Calculated properties

SevenNet-l3i5 (machine-learned potential) predicts that tetragonal Cd2PtZn (space group No. 123) has a V/N of 18.3 Å³ per atom.
PET-OMAD-S (machine-learned potential) gives rhombohedral Ag (space group No. 166) a V/N of 16.6 Å³ per atom. Measurements on Ag (Fm-3m) find a volume of 16.87 Å³/atom (diffraction).